{"formula": "LiMn2O4", "sg": "P-4m2", "case": "double counting: following, bands: pbesol, kelvin: 600", "measured": "LiMn2O4 (Fd-3m): band gap 1.2 eV", "xc": "PBEsol+DMFT at 600 K, paramagnetic", "calculated energy gap of the paramagnetic state from dynamical mean-field theory [eV]": 1.6, "largest long-lived local moment of the paramagnet along a single axis from dynamical mean-field theory [μ_B]": 3.89, "maximum instantaneous local moment along a single axis (DMFT) [μ_B]": 3.97}
{"formula": "Ba5Pb2Te4", "sg": "R-3m", "xc": "HSE06 with spin-orbit coupling", "difference between the direct and fundamental band gaps (HSE06+SOC) [eV]": 0.06, "HSE06 band gap reduction due to spin-orbit coupling [eV]": -0.30, "band gap calculated using HSE06 without spin–orbit coupling [eV]": 0.00}
{"formula": "W7Si3", "sg": "I422", "xc": "r2SCAN meta-GGA", "D_calc [g cm⁻³]": 15.50, "decomposition energy (negative if stable) [meV atom⁻¹]": 95, "atomisation energy per atom [eV per atom]": 7.03, "total density of states (TDOS) at EF [per eV per atom]": 0.56}
{"formula": "YNbCo", "sg": "P4/nmm", "xc": "r2SCAN meta-GGA", "atomic volume [Å3/atom]": 18.9}
{"formula": "MnFe2TcO6", "sg": "R3", "xc": "r2SCAN+U", "formation energy [eV per atom]": -1.79}
{"formula": "MgNiTi4N6", "sg": "P21/m", "xc": "r2SCAN meta-GGA", "formation energy [eV per atom]": -1.46}
{"formula": "Ga2B3", "sg": "Cmmm", "xc": "r2SCAN meta-GGA", "atomic volume [Å3/atom]": 12.9}
{"formula": "Li2Ru2Ge2B", "sg": "I4mm", "xc": "r2SCAN meta-GGA", "D_calc [g cm⁻³]": 5.65, "atomisation energy per atom [eV per atom]": 4.49, "total density of states (TDOS) at EF [per eV per atom]": 0.281}
{"formula": "In2IrO5", "sg": "C2/m", "xc": "r2SCAN meta-GGA", "formation energy [eV per atom]": -1.42}
{"formula": "CrRh3O6", "sg": "Pbca", "xc": "r2SCAN+U", "largest atom-resolved magnetic moment [μ_B]": 2.39, "μ_0M_s [T]": 0.00, "energy gain of the FM state over the most stable alternative spin configuration [meV per magnetic atom]": -8}
{"formula": "CrThN2", "sg": "P4/mmm", "xc": "r2SCAN meta-GGA", "magnetization M [Bohr magnetons per atom]": 0.00}
{"formula": "NbCo2CdP3", "sg": "P3m1", "xc": "r2SCAN+rVV10", "formation energy [eV per atom]": -0.56}
{"formula": "Sr4PbTe5", "sg": "I4/m", "case": "light: 638, lifetime: 1, gap: HSE06, bands: semilocal", "xc": "HSE06, with r2SCAN's spin-orbit correction", "calculated energy gap of the cell's light-absorbing material [eV]": 1.79}
{"formula": "NaMnO2", "sg": "I-42d", "xc": "r2SCAN+U", "magnetization M [Bohr magnetons per atom]": 0.00}
{"formula": "GaZr2MoN5", "sg": "P1", "xc": "r2SCAN meta-GGA", "atomic volume [Å3/atom]": 12.3}
{"formula": "BeP2", "sg": "Pna21", "measured": "BeP2 (phase not stated): density 2.49 g/cm³", "xc": "r2SCAN+rVV10", "D_calc [g cm⁻³]": 2.41, "atomisation energy per atom [eV per atom]": 4.03}
{"formula": "LaTi4Pd2", "sg": "I41/amd", "xc": "r2SCAN meta-GGA", "atomic volume [Å3/atom]": 19.6}
{"formula": "MgCN2", "sg": "I-42d", "xc": "r2SCAN+rVV10", "atomic volume [Å3/atom]": 13.5}
{"formula": "In2VAsSe6", "sg": "P1", "xc": "r2SCAN+rVV10", "atomic volume [Å3/atom]": 27.2}
{"formula": "Ti2GeO3", "sg": "Amm2", "xc": "r2SCAN+U", "magnetization M [Bohr magnetons per atom]": 0.00}
{"formula": "B6O3N4", "sg": "Fdd2", "case": "(011) surface", "xc": "r2SCAN meta-GGA", "remark": "may be polar", "E_surf [J m-2]": 1.52}
{"formula": "AlTi3S6", "sg": "P-1", "xc": "r2SCAN meta-GGA", "atomic volume [Å3/atom]": 17.9}
{"formula": "Co6B", "sg": "P63/mmc", "xc": "r2SCAN meta-GGA", "magnetization M [Bohr magnetons per atom]": 1.29}
{"formula": "Y2Mn3Ge", "sg": "R-3m", "xc": "r2SCAN meta-GGA", "largest atom-resolved magnetic moment [μ_B]": 3.85, "μ_0M_s [T]": 0.00, "spin polarization ratio at the Fermi energy (absolute value) [%]": 0.00, "energy gain of the FM state over the most stable alternative spin configuration [meV per magnetic atom]": -87}
{"formula": "Cu2Fe3S3", "sg": "I-4m2", "xc": "r2SCAN meta-GGA", "atomic volume [Å3/atom]": 15.2}
{"formula": "Cu5Te2F", "sg": "P-1", "xc": "r2SCAN+rVV10", "formation energy [eV per atom]": -0.30}
{"formula": "double perovskite Ba2CaIrO6", "xc": "r2SCAN meta-GGA", "stabilisation energy of the lowest-energy order found (collinear or non-collinear) with respect to the candidate's own magnetic order [meV per magnetic atom]": 0.0, "stabilisation energy of non-collinear magnetic order at fixed crystal structure [meV per magnetic atom]": 0.0, "energy gain of noncollinear order over the lowest collinear state [meV per magnetic atom]": 0.0, "energy lowering from the most stable planar or collinear to a non-coplanar spin structure [meV per magnetic atom]": 0.0, "energy gain of the most stable spin configuration, collinear or otherwise, over ferromagnetic alignment [meV per magnetic atom]": 60, "μ₀M (noncollinearity allowed) [T]": 0.00}
{"formula": "LiReO4", "sg": "P63mc", "measured": "LiReO4 (P-1): volume 14.47 Å³/atom (diffraction)", "xc": "r2SCANh", "atomic volume [Å3/atom]": 24.9}
{"formula": "CuRuO4", "sg": "Cmcm", "xc": "r2SCAN+rVV10", "D_calc [g cm⁻³]": 5.73, "atomisation energy per atom [eV per atom]": 4.52, "total density of states (TDOS) at EF [per eV per atom]": 0.384}
{"formula": "WRe4OsC3", "sg": "P-6m2", "xc": "r2SCAN meta-GGA", "shear modulus [GPa]": 279, "Young's modulus E [GPa]": 686}
{"formula": "WCr2", "sg": "I4/mmm", "xc": "r2SCAN meta-GGA", "atomic volume [Å3/atom]": 13.4}
{"formula": "Mn2Ga6P", "sg": "Cmm2", "xc": "r2SCAN meta-GGA", "formation energy [eV per atom]": -0.17}